{"compound": "La21Mn8Sn7C12", "space_group": "Fm-3m", "method": "r2SCAN meta-GGA", "volume [A^3/atom]": 24.0, "measured": "volume 24.45 Å³/atom (295 K, diffraction)"}
{"compound": "Ti2Co2NiCuInSn", "space_group": "Pmm2", "method": "DFT (PBEsol)", "volume [A^3/atom]": 13.9}
{"compound": "Ba3RhAs3", "space_group": "Pnma", "method": "r2SCAN meta-GGA", "volume [A^3/atom]": 31.2}
{"compound": "BiCuNi2O6", "space_group": "P21/c", "method": "r2SCAN+U+rVV10", "volume [A^3/atom]": 10.7}
{"compound": "Mg3Rh2Sb4", "space_group": "P-3m1", "method": "r2SCAN+rVV10", "volume [A^3/atom]": 22.3}
{"compound": "ZrSn2", "space_group": "Cmcm", "method": "r2SCAN meta-GGA", "volume [A^3/atom]": 23.1}
{"compound": "CsBiBr2", "space_group": "P4/mmm", "method": "r2SCAN meta-GGA", "volume [A^3/atom]": 36.8}
{"compound": "YPd3Bi3", "space_group": "P3m1", "method": "r2SCAN+rVV10", "volume [A^3/atom]": 23.4}
{"compound": "alpha-V2O5", "method": "r2SCAN+U+rVV10", "volume [A^3/atom]": 12.3, "measured": "volume 12.80 Å³/atom (292 K, diffraction)"}
{"compound": "CuZnV2O6", "space_group": "C2/m", "method": "r2SCAN+U", "volume [A^3/atom]": 10.4}
{"compound": "Hf2Mn3Ge", "space_group": "R-3m", "method": "r2SCAN meta-GGA", "volume [A^3/atom]": 15.8}
{"compound": "Sc6SbO12", "space_group": "R-3", "method": "r2SCAN meta-GGA", "volume [A^3/atom]": 11.4}
{"compound": "ZnBeS2", "space_group": "Pmn21", "method": "r2SCAN+rVV10", "volume [A^3/atom]": 16.7}
{"compound": "SmPd3Al9", "space_group": "R32", "method": "DFT (PBEsol)", "volume [A^3/atom]": 17.5}
{"compound": "TaCo", "space_group": "Pm-3m", "system": "nonmagnetic calculation", "method": "r2SCAN meta-GGA", "volume [A^3/atom]": 14.0}
{"compound": "Li12AgTi5Si6O29", "space_group": "Cm", "method": "r2SCAN meta-GGA", "volume [A^3/atom]": 10.4}
{"compound": "Hf3TiN", "space_group": "C2/m", "method": "r2SCAN meta-GGA", "volume [A^3/atom]": 17.6}
{"compound": "Fe12Pd4N3", "space_group": "Im-3m", "method": "r2SCAN meta-GGA", "volume [A^3/atom]": 11.7}
{"compound": "Nb4MnC4", "space_group": "I4/m", "method": "r2SCAN meta-GGA", "volume [A^3/atom]": 12.2}
{"compound": "PdIn2Se4", "space_group": "P-3m1", "method": "r2SCAN+rVV10", "volume [A^3/atom]": 26.3}
{"compound": "Y2TiO5", "space_group": "P21/c", "method": "r2SCAN meta-GGA", "volume [A^3/atom]": 12.3}
{"compound": "LiMgZnTa2N5", "space_group": "Cc", "method": "r2SCAN meta-GGA", "volume [A^3/atom]": 12.9}
{"compound": "PtInS4", "space_group": "P2/m", "method": "r2SCAN+rVV10", "volume [A^3/atom]": 20.4}
{"compound": "Pd2C", "space_group": "Pmmn", "method": "r2SCAN meta-GGA", "volume [A^3/atom]": 13.0}